First-principles data

[r²SCAN] Li3Sc6Ag5Si4 (P-62m): calculated band gap = 0.0 eV
[r2SCAN+D4] NOCl (Pnma): ρ_calc = 1.79 g/cm3, energy relative to competing phases = 117 meV per atom
[r²SCAN] γ-CuTi-type TiAg: ρ_calc = 7.55 g/cm3, energy relative to competing phases = -18 meV per atom, atomization energy per atom = 3.83 eV/atom, D(EF) = 0.33 per eV per atom
[r²SCAN] Ta5Ni2Ge3 (C2/m): ρ_calc = 13.32 g/cm3, energy relative to competing phases = 90 meV per atom, atomization energy per atom = 6.40 eV/atom, D(EF) = 0.56 per eV per atom
[r²SCAN] Li2NiZrO4 (I-4m2): maximum on-site magnetic moment = 1.58 μB, saturation magnetization = 0.00 T, min(E_non-FM) − EFM = -133 meV per magnetic atom
[r²SCAN] Cd2AuScTe4 (R-3m): ΔHf = -0.7 eV/atom
[r²SCAN] Ba6V2W2O17 (R-3m): ΔHf = -3.0 eV/atom
[r²SCAN] Sc2Si (Pnma): ρ_calc = 3.19 g/cm3, energy relative to competing phases = 58 meV per atom, atomization energy per atom = 4.90 eV/atom, D(EF) = 0.45 per eV per atom
[r²SCAN] Li2AlBO4 (Pmn2_1): cell volume per atom = 8 Å3/atom; vs observed: Li2AlBO4 (P21/c): volume 10.18 Å³/atom (293 K, diffraction)
[PBE] double perovskite Cs2NaScBr6 (Fm-3m): ρ_calc = 3.78 g/cm3, energy relative to competing phases = 0 meV per atom, atomization energy per atom = 3.28 eV/atom
[r²SCAN] GdNi (Pm-3m) (remark: the magnetic order is undecided): maximum on-site magnetic moment = 7.09 μB, saturation magnetization = 0.00 T, spin polarization ratio at the Fermi energy (absolute value) = 0.0 %, min(E_non-FM) − EFM = -3 meV per magnetic atom; vs observed: GdNi (Cmcm): net moment 3.6 μB/atom
[r2SCAN+rVV10] CsNaGe2Cl6 (Fm-3m): net spin moment = 0.0 μB/atom